Calculations on Mg₃HgS₃Te (space group #25) with evGW0@r2SCAN yield a calculated electronic band gap of 2.1 eV.

With M05, we obtain for K₃HCl₂ (space group #164) (uniaxial [112̄0] strain of +1.5%) a calculated electronic band gap of 5.6 eV.

With HSE06, we obtain for Sr3Al2As4 (space group C2/c) (at 1 GPa) a calculated electronic band gap of 1.8 eV.

With PBEsol+D3, we obtain for Al₅P₃As₂ (space group #44) a calculated electronic band gap of 1.3 eV.

With HSE06, we obtain for Sn₂MnTe₄ (space group #12) (remark: doubtful: it relaxed to a cell whose proportions differ from the given one's by over 8%) a calculated electronic band gap of 0.4 eV.

With HSE06, we obtain for Ba₂PdAgC (space group #123) a calculated electronic band gap of 0.0 eV.

With MGGAC, we obtain for Cd₃SnSe₂Te₂ (space group #42) a calculated electronic band gap of 0.0 eV.

With r2SCAN, we obtain for Mg₂CdO₃ (space group #63) a calculated electronic band gap of 1.7 eV.

With r2SCANh, we obtain for MgGaTlSe₂Te₂ (space group #5) (+3% [001]/[010] shear strain) a calculated electronic band gap of 1.3 eV.

Calculations on Li₂AgZn (space group #123) (at 6 GPa) with r2SCAN yield a calculated electronic band gap of 0.0 eV.

Calculations on LaTaO₄ (space group #141) (lattice parameters set to LaVO₄ values) with r2SCAN+rVV10 yield a calculated electronic band gap of 5.4 eV.

With HSE06, we obtain for CsK₃Zn₂Se₄ (space group #8) a calculated electronic band gap of 3.1 eV.

Calculations on Rh₅Pt (space group #123) with vdW-DF2 yield a calculated electronic band gap of 0.0 eV.

Calculations on Nb3Ta2Mo2 (space group R-3m) with HSE06 yield a calculated electronic band gap of 0.0 eV.

With HSE06, we obtain for GaAl₂NP₂ (space group #44) (at 4.5 GPa) a calculated electronic band gap of 1.3 eV.

When unstrained NbSe2 (P63/mmc) is measured, the band gap is 0 eV (a metal, no gap). Calculations on 3R-NbSe₂ (uniaxial [112̄0] strain of -1%) with r2SCAN yield a calculated electronic band gap of 0.0 eV.